Computed values

compound, space group, case, experiment, method, result
BaMg₃N₄Ti, "Cm, no. 8", -, -, DFT-r2SCAN, formation energy per atom -1.20 eV atom⁻¹
B₂CoRe₆, "Pbcn, no. 60", -, -, DFT-r2SCAN, magnetic moment per atom 0.00 μB/atom
Cs2IrH5, Fmm2, -, -, DFT-r2SCAN, formation energy per atom -0.29 eV atom⁻¹
N₂NaV, "Pna2₁, no. 33", -, -, a learned potential, energy difference E(lowest other structure found) − E(crystal) with both relaxed by an ML potential instead of DFT -61 meV atom⁻¹
AuCd₂H₂Rh, "P4/mmm, no. 123", -, -, DFT-r2SCAN, modulus of elasticity in shear 31 GPa; Young's modulus of elasticity 85 GPa
IrSbAs, P21/c, -, "density = 11.04 g/cm³ (arsenopyrite, 298 K)", r²SCAN+rVV10, D_calc 10.92 g/cm3; energy relative to the most stable decomposition products -30 meV atom⁻¹; crystal binding energy relative to isolated atoms 5.01 eV atom⁻¹
Cs₂HgTe, "Fm3̄m, no. 225", -, -, DFT-PBE, magnetic moment per atom 0.00 μB/atom
Bi₂Ge₂PoTe₄, "P3m1, no. 156", -, -, vdW-DF-cx, magnetic moment per atom 0.00 μB/atom
fergusonite-type europium orthoniobate, -, -, "band gap = 4.73 eV (monoclinic fergusonite, powder, UV-vis diffuse reflectance)", DFT-HSE06, calculated minimum direct energy gap 3.33 eV; D_calc 6.72 g/cm3
AgCl₂N₂, "Pnma, no. 62", -, -, DFT-PBEsol, D_calc 2.55 g/cm3
Na2Ni2O4I, P2/m, -, -, DFT-r2SCAN, D_calc 4.45 g/cm3; energy relative to the most stable decomposition products 35 meV atom⁻¹; crystal binding energy relative to isolated atoms 3.95 eV atom⁻¹
indium(I) bromide, "Cmcm, no. 63", -, volume = 32.67 Å³/atom (diffraction), r²SCAN+U, cell volume per atom 32.5 A^3/atom
Bi₂CaCs₂Sr, "Pccm, no. 49", -, -, r²SCAN+rVV10, cell volume per atom 46.8 A^3/atom
BaCCuF₂O₃, "P6₃/m, no. 176", -, -, r²SCAN+rVV10, formation energy per atom -2.36 eV atom⁻¹
F₆InSc, "Imma, no. 74", -, -, DFT-r2SCAN, calculated minimum direct energy gap 6.72 eV
RbI, I4/mcm, -, "RbI (NaCl type, Fm-3m): density = 3.55 g/cm³", rev-vdW-DF2, D_calc 2.54 g/cm3
Ba₄NiO₁₂Re₂, "R3m, no. 160", -, -, r²SCAN+U, cell volume per atom 14.2 A^3/atom
HLaS, "P6₃/mmc, no. 194", -, -, HSEsol, magnetic moment per atom 0.00 μB/atom
CdMn2S4, I41/amd, -, -, r²SCAN+rVV10, cell volume per atom 19.9 A^3/atom
N₄U₂V, "I4/mmm, no. 139", spin polarization neglected, -, DFT-r2SCAN, modulus of elasticity in shear 125 GPa; Young's modulus of elasticity 321 GPa
BiCs₂F₆Tl, "Fm3̄m, no. 225", -, -, DFT-HSE06, calculated bandgap energy 3.91 eV
CrO₈Se₂Tl, "P3̄, no. 147", -, -, r²SCAN+rVV10, "maximum magnetic moment on an individual atom 2.40 μ_B; Js 0.00 T; lowest energy among non-FM spin configurations, referenced to FM -1 meV per magnetic atom"
Br₆Rb₂V, "I4/mmm, no. 139", -, -, r²SCAN+U+rVV10, D_calc 4.22 g/cm3; energy relative to the most stable decomposition products 3 meV atom⁻¹
strontium lutetium oxide, "Cmcm, no. 63", -, -, DFT-HSE06, magnetic moment per atom 0.00 μB/atom
As₂CuGa₃Te₂, "P4̄m2, no. 115", -, -, DFT-HSE06, calculated minimum direct energy gap 0.93 eV
Fe₂Se₄Zn, "I4̄, no. 82", -, -, DFT-HSE06, cell volume per atom 24.5 A^3/atom
rhombohedral Co₇La₂, -, -, -, DFT-r2SCAN, D_calc 8.25 g/cm3; energy relative to the most stable decomposition products 91 meV atom⁻¹; crystal binding energy relative to isolated atoms 4.49 eV atom⁻¹; total density of states (TDOS) at EF 0.90 per eV per atom
monoclinic potassium hexabromorhenate, "P2₁/c, no. 14", -, "K2ReBr6 (J1_1 type, Fm-3m): density = 4.4 g/cm³ (X-ray density)", r²SCAN+rVV10, D_calc 4.51 g/cm3; energy relative to the most stable decomposition products -82 meV atom⁻¹; crystal binding energy relative to isolated atoms 3.26 eV atom⁻¹
lead(II) fluoride, "P6₃/mmc, no. 194", -, -, G0W0 from r²SCAN (with r²SCAN's spin-orbit coupling added), smallest direct bandgap in single-shot GW (G₀W₀) with spin–orbit effects 6.21 eV; calculated difference between the direct and fundamental band gaps (G0W0+SOC) 0.25 eV
AlCrNiO₄, "P4₁22, no. 91", -, -, r²SCAN+U, cell volume per atom 9.7 A^3/atom
LiO3, Cmcm, -, -, DFT-r2SCAN, magnetic moment per atom 0.00 μB/atom
sodium disulfate, "P1, no. 1", -, -, DFT-PBEsol, magnetic moment per atom 0.00 μB/atom